Simulation summary

Crystal  Symmetry  Case  observed  Functional  Remark  Highest zone-center phonon [cm⁻¹]
intermetallic W3Mo3PtAg  Pmmm, orthorhombic  -  -  DFT (PBEsol)  without LO-TO splitting  234
scandium gallium aluminum nitride (ScGa2AlN4)  P3m1, trigonal  at 8 GPa  -  DFT (PBE)  without LO-TO splitting  780
intermetallic AgCoAl2  R3m, rhombohedral  -  -  EAM (force field)  without LO-TO splitting  295
hafnium tungsten niobium oxide (HfWNb2O8)  Cmm2, orthorhombic  -  -  PET-OMat-S (machine-learned potential)  without LO-TO splitting  680
ordered Cd0.5Zn0.5Se  P-4m2, tetragonal  -  -  PET-OMAD-S (machine-learned potential)  without LO-TO splitting  201
cubic CdF2  -  -1% biaxial strain in the (111) plane  unstrained CdF2 (Fm-3m): highest zone-centre phonon 315 cm⁻¹ (300 K, Raman scattering)  DFT (PBE)  without LO-TO splitting  289
PbSi2Ge3  I-4m2  on the lattice of SnSi2Ge3  -  MACE-MPA-0 (machine-learned potential)  without LO-TO splitting  324
AlVSi2S2  P4mm, tetragonal  -  -  SevenNet-l3i5 (machine-learned potential)  without LO-TO splitting  409
Ga5BN4P2  P3m1, trigonal  -  -  PET-OMAD-S (machine-learned potential)  without LO-TO splitting  883
scandium fluoride (ScF3)  P-3m1, trigonal  at 12 GPa  ScF3 (Pm-3m) at ambient pressure: highest zone-centre phonon 520 cm⁻¹ (powder, infrared absorption band)  DFT (LDA)  doubtful; without LO-TO splitting  554
La2LuAlO6  R3  -  -  MACE-MPA-0 (machine-learned potential)  without LO-TO splitting  582
hexagonal LiO  P63/mmc, hexagonal  -1.5% biaxial strain in the (0001) plane  unstrained LiO (P63/mmc): highest zone-centre phonon 788 cm⁻¹ (powder, Raman)  DFT (PBEsol)  without LO-TO splitting  830
molybdenum titanium nitride (Mo3TiN4)  R-3m, rhombohedral  -  -  MACE-MPA-0 (machine-learned potential)  without LO-TO splitting  520
NaGe2N3  Cmc21, orthorhombic  -2.25% uniaxial strain along [010]  -  DFT (PBE)  without LO-TO splitting  870
AlZrCN  P4/mmm, tetragonal  -0.75% biaxial strain in the (001) plane  -  DFT (PBEsol)  without LO-TO splitting  603
magnesium cadmium indium telluride (MgCdIn4Te8)  F-43m, cubic  -  -  PET-OMAD-S (machine-learned potential)  without LO-TO splitting  229
magnesium zinc sulfide (MgZn2S3)  P3m1, trigonal  -  -  DFT (LDA)  without LO-TO splitting  391
Mg4SSeTe2  P3m1, trigonal  -  -  DFT (PBE)  without LO-TO splitting  349
trigonal Se  P3221, trigonal  -  highest zone-centre phonon 237 cm⁻¹ (trigonal, A1 mode, Raman scattering)  PBE+D3(BJ)  without LO-TO splitting  203
ruthenium boride (RuB2)  Pmmn, orthorhombic  +0.8% biaxial strain in the (001) plane  -  DFT (PBEsol)  without LO-TO splitting  804
rubidium magnesium scandium nitride (RbMgScN2)  P-4m2, tetragonal  -  -  DFT (LDA)  without LO-TO splitting  520
ScNbFe4  P-6m2  -  -  PET-OMat-S (machine-learned potential)  without LO-TO splitting  334
intermetallic Mn2Co5Pt  P4/mmm, tetragonal  -  -  PET-OMat-S (machine-learned potential)  without LO-TO splitting  260
ordered In0.75Ga0.25Se  I-42m, tetragonal  -  -  CHGNet 0.3.0 (machine-learned potential)  without LO-TO splitting  177
ordered In0.25Ga0.75Se  P3m1, trigonal  -  -  rVV10  without LO-TO splitting  281
hexagonal-diamond Ge  P63/mmc, hexagonal  -  highest zone-centre phonon 299 cm⁻¹ (4-layer polytype, powder, Raman)  DFT (r2SCAN)  without LO-TO splitting  301
BaZn4Si3  P4/mmm  -  -  DFT (PBE)  without LO-TO splitting  343
OsRuAs4  P2/m  -0.75% uniaxial strain along [001]  -  PET-MAD-S 1.6 (machine-learned potential)  without LO-TO splitting  315
Cd3Zn3STe5  Cm, monoclinic  -  -  PET-OMAD-S (machine-learned potential)  without LO-TO splitting  263
elpasolite Cs2LiLaCl6  -  at 1 GPa  -  PBEsol+D3(BJ)  without LO-TO splitting  330
ordered Mg0.5Zn0.5O  P3m1, trigonal  -0.8% uniaxial strain along [0001]  -  DFT (PBE)  without LO-TO splitting  517
ordered InSe0.5S0.5  P-6m2, hexagonal  -  -  PET-MAD-S 1.6+D3(BJ) (machine-learned potential)  without LO-TO splitting  284